DFT results

When SbNbO4 (stibiocolumbite, Pna21) is measured, the density is 5.68 g/cm³. Within PBEsol, SbNbO4 (Pnna) is found to have a ρ_calc of 5.697 g/cm^3, a mean nearest-neighbour distance of 1.945 Å, a cell parameter a of 5.564 Å, a b lattice parameter of 11.80 Å, a lattice constant c of 4.949 Å and a shortest interatomic distance involving Nb of 1.859 Å.
ZnFeTe2 (R3m) was studied in LDA (remark: not the ground state), where its ρ_calc equals 6.157 g/cm^3, its mean nearest-neighbour distance equals 2.525 Å, its cell parameter a equals 4.147 Å, its lattice constant c equals 20.45 Å and its Fe-site bond length averaged over the 4 nearest neighbours equals 2.508 Å.
Within PBEsol, InAlB2N4 (P3m1) is found to have a ρ_calc of 4.933 g/cm^3, a mean nearest-neighbour distance of 1.672 Å, a cell parameter a of 2.938 Å, a lattice constant c of 9.885 Å and an In-site bond length averaged over the 4 nearest neighbours of 2.060 Å.
Within PBE, BiPb2ScO6 (Amm2) is found to have a ρ_calc of 8.363 g/cm^3, a mean nearest-neighbour distance of 2.146 Å, a cell parameter a of 8.382 Å, a b lattice parameter of 5.979 Å, a lattice constant c of 6.056 Å and a Bi-site bond length averaged over the 4 nearest neighbours of 2.100 Å.
Within PBEsol, CrMnC2 (Amm2) is found to have a ρ_calc of 7.071 g/cm^3, a mean nearest-neighbour distance of 1.740 Å, a cell parameter a of 2.547 Å, a b lattice parameter of 3.460 Å, a lattice constant c of 6.980 Å and a Cr-site bond length averaged over the 15 nearest neighbours of 2.386 Å.
ZnSnO2 (C2/m) was studied in rev-vdW-DF2, where its ρ_calc equals 5.808 g/cm^3, its mean nearest-neighbour distance equals 2.107 Å, its cell parameter a equals 6.074 Å, its b lattice parameter equals 3.503 Å, its lattice constant c equals 11.78 Å and its angle between the a and c axes of the conventional cell equals 99.72 degrees.
Within PBE, CsNaGeAs2 (Ima2) is found to have a ρ_calc of 3.512 g/cm^3, a mean nearest-neighbour distance of 2.793 Å, a cell parameter a of 6.631 Å, a b lattice parameter of 6.790 Å, a lattice constant c of 15.90 Å and a Cs-site bond length averaged over the 8 nearest neighbours of 3.791 Å.
Ga6N3AsP2 (P31m) was studied in LDA, where its ρ_calc equals 5.341 g/cm^3, its mean nearest-neighbour distance equals 2.056 Å, its cell parameter a equals 6.052 Å, its lattice constant c equals 5.854 Å and its average distance from the Ga site to the atoms in its nearest-neighbour shell equals 2.048 Å.
When K3CrF6 (Fm-3m) is measured, a = 8.54 Å (cubic, X-ray powder diffraction). Within PBEsol, K3CrF6 (Fm-3m) is found to have a ρ_calc of 2.858 g/cm^3, a mean nearest-neighbour distance of 2.195 Å, a cell parameter a of 8.699 Å and a Cr-site bond length averaged over the 6 nearest neighbours of 1.905 Å.
As measured, ZrV2 (Fd-3m) has a density of 6.4 g/cm³ and a = 7.439 Å (C15). C15 ZrV2 (Fd-3m) was studied in PBEsol, where its ρ_calc equals 6.717 g/cm^3, its mean nearest-neighbour distance equals 2.713 Å, its cell parameter a equals 7.255 Å and its V-site bond length averaged over the 6 nearest neighbours equals 2.565 Å.
Within PBEsol, PbSi2CGe2 (P3m1) is found to have a ρ_calc of 6.408 g/cm^3, a mean nearest-neighbour distance of 2.275 Å, a cell parameter a of 3.206 Å, a lattice constant c of 12.24 Å and a Pb-site bond length averaged over the 10 nearest neighbours of 3.206 Å.
Measurements on CdS (Fm-3m) find a = 5.464 Å (powder). Measurements on CdS (P63mc) find a density of 4.82 g/cm³ (300 K). NaCl-type CdS (initial space group Pmmn) was studied in PBE+D3(BJ), where its ρ_calc equals 5.995 g/cm^3, its mean nearest-neighbour distance equals 2.715 Å, its cell parameter a equals 5.429 Å and its shortest interatomic distance involving Cd equals 2.715 Å.